Simulation summary

Formula, Space group, System, Functional, Remark, Volume [Å³/atom], lab value
Li2MgAg, P4/mmm, (1+1) SL, GGA-PBEsol, -, 17, -
AlCdC2Ni6, P4/mmm, (2+2) SL, MACE-MPA-0 (machine-learned potential), -, 11, -
ScInGaN3, Cm, -, GGA-PBE, -, 14, -
MnRuO3, R3c, -, GGA-PBE, -, 10, -
ordered In0.5Ga0.5P, Pca21, (2+2) SL, GFN1-xTB (tight binding), -, 24, -
In4AlGaAs4Sb2, P3m1, 1 + 1 superlattice, GGA-PBEsol, -, 28, -
ZrNbCN, Pmmm, (3+3) SL, PET-OMat-S (machine-learned potential), -, 12, -
YNbN2S, P-6m2, -, PET-MAD-S 1.6 (machine-learned potential), -, 15, -
FePtNi2, Pmm2, -, GGA-PBEsol, -, 12, -
TiRuPtCu, Pmmm, -, SevenNet-l3i5 (machine-learned potential), doubtful: it relaxed to a cell whose proportions differ from the given one's by over 8%, 14, -
h-ScN, -, -, PET-OMAD-S (machine-learned potential), -, 13, ScN (Fm-3m): volume 11.46 Å³/atom (diffraction)
PtNi2Cu, P3m1, -, PET-OMat-S (machine-learned potential), -, 13, -
ordered LiTa0.5Nb0.5O3, R3, (1+1) SL, PET-MAD-S 1.6 (machine-learned potential), -, 11, -
dhcp Al, P63/mmc, -, r²SCAN, -, 16, Al (Fm-3m): volume 16.41 Å³/atom (diffraction)
HfSTe, C2/m, -, r2SCAN+D3(BJ), -, 27, -
ordered InI0.5Br0.5, Amm2, (1+1) SL, PET-OMat-S+D3(BJ) (machine-learned potential), -, 34, -
wurtzite CdTe, P63mc, -, MACE-MPA-0 (machine-learned potential), -, 37, CdTe (F-43m): volume 34.01 Å³/atom (diffraction)
SrCaScReO6, R-3m, 2 + 2 superlattice, SevenNet-l3i5 (machine-learned potential), -, 13, -
SnPbCSi, Pmm2, 1 + 1 superlattice, r²SCAN, -, 23, -
FeMoCo3Pt3, P-4m2, (1+1) SL, SevenNet-l3i5 (machine-learned potential), -, 13, -
TaNbSb4, P2/c, 2 + 2 superlattice, PET-OMAD-S (machine-learned potential), -, 22, -
Ca4AsPO, I4mm, (1+1) SL, GGA-PBEsol, -, 22, -
Cu2RhNiAl4, Pmm2, -, GGA-PBEsol, -, 13, -
Pd2Cu2InSnBi2, P3m1, (2+2) SL, PET-MAD-S 1.6 (machine-learned potential), -, 21, -